Computed values

LDA gives tetragonal silver indium ditelluride (AgInTe2) (space group No. 122) (-2.4% biaxial strain in the (100) plane) (remark: doubtful: the gap is so narrow that the bands may be crossed or inverted) a calculated bandgap of 0.05 eV. When unstrained AgInTe2 (I-42d) is measured, the band gap is 0.95 eV (300 K, thermal gap).
HSE06 gives orthorhombic CsCuS (space group No. 63) (-1.2% uniaxial strain along [010]) a calculated bandgap of 2.70 eV.
HSE06 gives tetragonal TiPtAuLi (space group No. 119) (on the lattice of TiPtAuCu) a calculated bandgap of 0.00 eV.
evGW0@r²SCAN predicts that orthorhombic LaTeCl (space group No. 62) has a calculated bandgap of 2.32 eV.
HSE06@PBE predicts that tetragonal cadmium diarsenide (CdAs2) (space group No. 98) (at 1.5 GPa) has a calculated bandgap of 0.86 eV. When CdAs2 (I4122) at ambient pressure is measured, the band gap is 0.99 eV (300 K, optical absorption).
HISS+SOC gives tetragonal ordered Mg0.5Cd0.5Pt (space group No. 139) a calculated bandgap of 0.00 eV.
HISS gives Sc2HfN2 (space group Immm) a calculated bandgap of 0.00 eV.
r²SCAN+SOC gives trigonal Ba2Au (space group No. 164) a calculated bandgap of 0.00 eV.
HSE06 gives trigonal HgZn3STe3 (space group No. 156) a calculated bandgap of 0.53 eV.
HSE12s+SOC predicts that NbNiSi (space group P-62m) has a calculated bandgap of 0.00 eV.
DD-r²SCANH predicts that AgTlSnCl3F3 (space group P1) has a calculated bandgap of 6.14 eV.
HSE06 gives tetragonal Ag2Cu2BiSb (space group No. 115) a calculated bandgap of 0.00 eV.